First-principles data

Compound & Space group & experimental value & Method & Modulus of elasticity in shear [GPa] & E [GPa] & Transverse contraction ratio & Mass per unit volume [g/cm^3] & Bulk modulus [GPa] & Universal elastic anisotropy index \\
\hline
MnP-type FeAs & Pnma & density 7.83 g/cm³, bulk modulus 113.5 GPa (orthorhombic MnP-type, powder, 300 K, x-ray diffraction in diamond anvil cell) & r²SCAN & 87.3 & 200 & 0.15 & 7.75 & 93.3 & 0.30 \\
Y4AgS2 & Cmcm & - & r²SCAN & 40.0 & 102 & 0.28 & 5.12 & 76.4 & 0.47 \\